Calculated properties

At the MACE-MPA-0 (machine-learned potential) level, ordered Sr₀.₅Ca₀.₅Se₂ in C2/m shows a volume of 29.4 Å³/atom. At the r²SCAN level, In4NP2Sb in P3m1 (P3m1 order with 20% unlike pairs) shows a volume of 25.1 Å³/atom. According to PET-OMat-S (machine-learned potential), La2CoGa8 in P4/mmm (+1% uniaxial strain along [100]) has a volume of 20.3 Å³/atom. At the r²SCAN level, InSc₂Al₄N₇ in R3m (+2% biaxial strain in the (0001) plane) shows a volume of 12.6 Å³/atom. At the HSE level, Sc₄Co₂NiZn in R3̄m shows a volume of 16.0 Å³/atom. In experiments on Cu3As (P-3c1), the volume is 13.48 Å³/atom (diffraction). According to r2SCAN-L, Cu₃As in Pm3̄m has a volume of 23.7 Å³/atom. At the GGA-PBEsol level, Pd₆AuCu₂Sn₃ in Pmmm (-2.25% biaxial strain in the (010) plane) shows a volume of 15.3 Å³/atom. According to r2SCAN+D3(BJ), C₂₆H₁₂Cl₄GaSe₁₄ in P2₁/m has a volume of 16.6 Å³/atom. At the MACE-MPA-0 (machine-learned potential) level, Hg₃ZnSe₃Te in Pmm2 shows a volume of 30.7 Å³/atom. According to GGA-PBEsol, CuZn2Ge in P63/mmc has a volume of 14.9 Å³/atom. At the GGA-PBEsol level, Sr2Sc2O5 in P4/mmm shows a volume of 14.1 Å³/atom. According to r²SCAN, RuCo₃Ni₂ in Amm2 (remark: doubtful) has a volume of 11.3 Å³/atom. According to LDA, Sc₂IrCo in P4/mmm has a volume of 15.0 Å³/atom. According to GGA-PBEsol, CrSn2O6 in P42/mnm (-1.6% uniaxial strain along [110]) has a volume of 11.1 Å³/atom. According to r²SCAN, Cs2AlGaC4O12 in P-1 (-1% uniaxial strain along [100]) has a volume of 13.4 Å³/atom. Measurements on unstrained SnSe (Fm-3m) find a volume of 27.27 Å³/atom (diffraction). According to CHGNet 0.3.0 (machine-learned potential), NaCl-type SnSe (+2.25% biaxial strain in the (111) plane) has a volume of 27.7 Å³/atom. At the MACE-MPA-0 (machine-learned potential) level, Rh2CuAl4 in R-3m shows a volume of 14.7 Å³/atom. According to PET-MAD-S 1.6 (machine-learned potential), Au₈Ag₃ in C2/m (-1.5% biaxial strain in the (001) plane) has a volume of 17.6 Å³/atom. At the EAM (force field) level, Ti₄Mo₃ in C2/m (-3% biaxial strain in the (100) plane) shows a volume of 16.1 Å³/atom. At the GGA-PBEsol level, CrPd5Te in P4/mmm (at 8 GPa) shows a volume of 15.6 Å³/atom. According to BEEF-vdW, HfFeAl₅ in P4/mmm has a volume of 16.1 Å³/atom. At the r²SCAN level, ordered Ga₀.₄Al₀.₆P in Cm (-1.5% uniaxial strain along [100]) shows a volume of 20.2 Å³/atom. At the r²SCAN level, Ta₄Ni in Fmmm shows a volume of 16.6 Å³/atom. At the r²SCAN level, ZnSnGePAs in P1 shows a volume of 22.0 Å³/atom.